Computed values

zinc-blende AlAs in F-43m by GFN1-xTB (tight binding) → volume 21.7 Å³/atom; vs expt.: volume 22.67 Å³/atom (diffraction)
rhombohedral InScO3 in R3m by SevenNet-0+D3(BJ) (machine-learned potential) → volume 13.0 Å³/atom
monoclinic Ir2Pt2GeSi3 in Pm, +2% [100] uniaxial strain by PET-OMAD-S (machine-learned potential) → volume 14.9 Å³/atom
monoclinic ZrPdSe4 in P2/m by rev-vdW-DF2 → volume 22.6 Å³/atom
monoclinic Ni4Si3Ge in Pm, +2% [100] uniaxial strain by DFT (PBEsol) → volume 12.2 Å³/atom
rhombohedral In2PN in R3m by DFT (PBEsol) → volume 20.2 Å³/atom
cubic WRe in Pm-3m, at 16 GPa by DFT-LDA → volume 14.4 Å³/atom
rhombohedral RuPdSi4 in R-3m, (0001) in-plane biaxial strain of +0.5% by MACE-MPA-0 (machine-learned potential) (remark: doubtful: it relaxed to a cell whose proportions differ from the given one's by over 8%) → volume 15.9 Å³/atom
monoclinic MgSnO3 in C2/m by MACE-MPA-0 (machine-learned potential) → volume 12.3 Å³/atom
trigonal GaAlN2 in P3m1 by PET-MAD-S 1.6+D3(BJ) (machine-learned potential) → volume 10.8 Å³/atom
Sb2O3 in P-3m1 by PBE+D3(BJ) → volume 14.5 Å³/atom; vs expt.: Sb2O3 (Fd-3m): volume 17.10 Å³/atom (diffraction)
tetragonal ScInN2 in P4/mmm, +1% [001] uniaxial strain by SevenNet-0 (machine-learned potential) → volume 12.3 Å³/atom
Ga3AlAs4 in Pm, +1% biaxial strain in the (001) plane by PET-MAD-S 1.6 (machine-learned potential) → volume 23.2 Å³/atom
Ruddlesden–Popper Na2La2Ti3O10, (001) in-plane biaxial strain of +1.5% by PET-OMAD-S (machine-learned potential) → volume 12.6 Å³/atom; vs expt.: unstrained Na2La2Ti3O10 (I4/mmm): volume 12.36 Å³/atom (diffraction)
tetragonal TiTaNbCo9 in P4mm by MS2 → volume 11.4 Å³/atom
rhombohedral Rh3Cu3Sn2 in R-3m by SevenNet-l3i5 (machine-learned potential) → volume 15.2 Å³/atom